Calculated properties

| Crystal | Symmetry | Method | Remark | Magnetic moment per atom [μ_B/atom] | experiment |
|---|---|---|---|---|---|
| MgCoOS | P63mc | r²SCAN+rVV10 | - | 0.00 | - |
| scheelite-type samarium arsenate | - | r²SCAN | 4f moments left out | 0.00 | - |
| Sc4HfCo5 | P4/mmm, tetragonal | r²SCAN | - | 0.17 | - |
| Cu2O(SO4) | C2/m | r²SCAN | - | 0.00 | CuS0.5O2.5 (alloy, C2/m): saturation moment per atom 0.0575 μB (along b, 1.5 K, neutron diffraction) |
| Zn8Ga16Ge7N32Po | I-42m | r²SCANh | - | 0.00 | - |
| Cs2SnO12H6 | P-3 | r²SCAN+rVV10 | - | 0.00 | - |
| Ag2MgO4 | I41/a, tetragonal | r²SCAN | - | 0.00 | - |
| Eu2Ge | Pnma, orthorhombic | r²SCAN | - | 4.67 | - |
| Ag8PtIn7Te8Se8 | P1, triclinic | r²SCAN+rVV10 | - | 0.00 | - |
| SiSeS | Ima2 | r²SCAN+rVV10 | - | 0.00 | - |
| wurtzite ZnTe | P63mc | r²SCAN+rVV10 | - | 0.00 | - |
| CeYbSe3 | Cmcm | r²SCAN+rVV10 | - | 0.00 | - |
| SrLaAl | P63/mmc, hexagonal | r²SCAN | - | 0.00 | - |
| WMoB | Fmmm, orthorhombic | r²SCAN | - | 0.00 | - |
| Cu2ZnSnSe2S2 | Fmm2, orthorhombic | r²SCAN | - | 0.00 | - |
| SrY7Mo8F48 | R-3, rhombohedral | r²SCAN | the magnetic order is undecided | 0.01 | - |